DFT results

Task: estimate the r2SCAN result for Mg substituting for Al in purple plague (AuAl2) [Fm-3m] (6.25% Mg).
Answer: a 6.029 Å, average distance from the dopant site to its 4 nearest neighbors 2.660 Å and per-atom volume change ΔV/V0 0.905 %

Task: estimate the HSE06 result for M-type LuTaO4 [C2/c].
Answer: a 6.912 Å, cell parameter along the b axis 10.86 Å and c 5.022 Å

Q: What does r2SCAN give for the Cu_Ni defect in tetragonal Mo2RuNi [P4/mmm, tetragonal] (1 in 8)?
A: The a is 3.788 Å, the c is 3.831 Å, the average distance from the dopant site to its 12 nearest neighbors is 2.703 Å and the per-atom volume change ΔV/V0 is 0.265 %.

Task: estimate the PBEsol result for cubic HoAu2In [Fm-3m, cubic].
Answer: a 6.895 Å, ρ_calc 13.65 g cm⁻³, nearest-neighbor distance averaged over all atoms 2.986 Å and min. internuclear distance 2.986 Å
Experimentally, it has a = 6.87 Å (Heusler type, 298 K, cubic cell doubled relative to CsCl cell).

Task: estimate the r2SCAN result for orthorhombic TlHgAsS3 [Cmce, orthorhombic].
Answer: a 8.270 Å, cell parameter along the b axis 9.212 Å and c 16.50 Å
Experimentally, it has a = 8.123, b = 9.135, c = 16.188 Å (diffraction, on the paper's own axes).

Q: What does r2SCAN give for Mo substituting for Nb in NbMnFeAl [F-43m] (1 in 8) (remark: doubtful)?
A: The a is 6.135 Å, the average distance from the dopant site to its 8 nearest neighbors is 2.627 Å and the per-atom volume change ΔV/V0 is -0.407 %.

Q: What does HSE06 give for FrRuF6 [R-3m]?
A: The a is 8.258 Å and the c is 8.346 Å.

Task: estimate the HSE06+D3 result for orthorhombic InSb3S6 [Cmc21, orthorhombic].
Answer: a 11.19 Å, cell parameter along the b axis 14.10 Å, c 6.720 Å, ρ_calc 4.211 g cm⁻³, nearest-neighbor distance averaged over all atoms 2.455 Å and mean interlayer spacing ⟨d⟩ 7.051 Å

Q: What does PBEsol give for tetragonal RuIrCo [I4mm, tetragonal]?
A: The a is 2.645 Å and the c is 10.81 Å.

Q: What does PBEsol give for Rh substituting for Mg in zinc-blende MgSe [F-43m] (1 in 27)?
A: The a is 5.929 Å, the average distance from the dopant site to its 4 nearest neighbors is 2.486 Å and the per-atom volume change ΔV/V0 is -0.426 %.

Q: What does r2SCAN give for Ag substituting for Ti in TiS [P63/mmc] (1 in 18)?
A: The a is 3.319 Å, the c is 6.362 Å, the average distance from the dopant site to its 6 nearest neighbors is 2.587 Å and the per-atom volume change ΔV/V0 is 2.342 %.

Q: What does r2SCAN give for Hf4GePN2 [P-6m2]?
A: The a is 3.319 Å, the c is 12.50 Å, the ρ_calc is 11.78 g cm⁻³, the nearest-neighbor distance averaged over all atoms is 2.378 Å and the min. internuclear distance is 2.262 Å.

Q: What does r2SCAN give for monoclinic La3Ir7Pd2 [C2/m, monoclinic]?
A: The a is 9.284 Å, the cell parameter along the b axis is 5.363 Å and the c is 9.448 Å.

Task: estimate the r2SCAN+D3(BJ) result for the I_Se defect (site 6 of 7) in trigonal Hf3Zr2Se7Te3 [P3m1, trigonal] (1 in 21).
Answer: a 3.828 Å, c 32.15 Å, average distance from the dopant site to its 3 nearest neighbors 2.978 Å and per-atom volume change ΔV/V0 0.775 %

Task: estimate the r2SCAN result for Y4Ru2Ag [R-3m].
Answer: a 4.890 Å, c 23.42 Å, ρ_calc 6.836 g cm⁻³, nearest-neighbor distance averaged over all atoms 2.914 Å and min. internuclear distance 2.876 Å

Task: estimate the r2SCAN result for the Zn_Cu defect in orthorhombic Cu2HgGeS2Te2 [Fmm2, orthorhombic] (1 in 8).
Answer: a 8.465 Å, cell parameter along the b axis 8.314 Å, c 11.13 Å, average distance from the dopant site to its 4 nearest neighbors 2.519 Å and per-atom volume change ΔV/V0 1.323 %